Calculated properties

vdW-DF3-opt2 run on Al2 Ca1 O6 Sn1 (space group P3̄m1, #164) finished: mh* (harmonic average over directions) = 0.907 m_e
PBEsol run on Br1 La1 O2 Sr1 (space group I4mm, #107) finished: K0 = 38 GPa
MACE-MPA-0 (machine-learned potential) run on O1 Sb1 Te1 (space group I4/mmm, #139) (remark: doubtful: it relaxed to a cell whose proportions differ from the given one's by over 8%) finished: second-order elastic constant C11 = 64.13 GPa, second-order elastic constant C12 = 65.78 GPa, second-order elastic constant C13 = 57.80 GPa, second-order elastic constant C33 = 86.82 GPa, second-order elastic constant C44 = 0.80 GPa
r2SCAN+D4 run on C2Br3N (space group P21/c), at 1.5 GPa finished: theoretical Eg^dir = 3.150 eV
MACE-MPA-0 (machine-learned potential) run on U2W (space group I4/mmm) (remark: without LO-TO splitting) finished: highest phonon wavenumber at q = 0 (without LO–TO splitting) = 113 cm⁻¹
r2SCAN run on As1 Cl3 Mg3 (space group Pm, #6) finished: electron effective mass m* = 0.34 m_e
LDA run on Ir3 Si2 (space group P3̄m1, #164) finished: mean density of states in a window of roughly ±0.2 eV centred on EF = 0.203 states/eV per atom
PBEsol run on Nb2 O6 Sr1 (space group P3̄1m, #162) finished: lowest zone-center optical phonon frequency (negative if imaginary) = -92.73 cm⁻¹, ε∞ (isotropic average) = 4.490, directionally averaged long-wavelength refractive index = 2.119, optical birefringence (extraordinary minus ordinary) = -0.428
LDA run on InB2N2As (space group Fmm2) finished: mean density of states in a window of roughly ±0.2 eV centred on EF = 0.061 states/eV per atom
HSE12 run on Ge5 Ni2 Pt3 Ti5 (space group C2, #5), P = 5 GPa finished: theoretical Eg^dir = 1.423 eV
EV93 run on As1 B4 P3 (space group I4̄2m, #121), under uniaxial strain of -3% in the [001] direction (remark: doubtful) finished: ε∞ (isotropic average) = 9.297, directionally averaged long-wavelength refractive index = 3.049
AM05 run on CaMn2O5 (space group Pmmn), +2% uniaxial strain along [001] finished: net magnetization = 0.00 Bohr magnetons per atom
r2SCAN run on Cl6 Ir1 Mg1 Rb1 (space group P312, #149) finished: enthalpy of formation = -1.54 eV/atom
r2SCAN run on Dy1 Mo1 O4 (space group I4₁/amd, #141) finished: mean density of states in a window of roughly ±0.4 eV centred on EF = 0.828 states/eV per atom, DOS spin polarization near EF = -17.51 %, maximum local spin moment = 4.639 Bohr magnetons
HSE06 run on chalcopyrite CuBS₂, ε_biax = +0.8% in the (100) plane finished: theoretical band-gap energy = 2.83 eV; vs measured: unstrained CuBS2 (I-42d): band gap 3.61 eV (powder, UV-Vis diffuse reflectance)
r2SCAN run on Pt1 Se3 Sn1 (space group C2/m, #12) finished: theoretical band-gap energy = 1.05 eV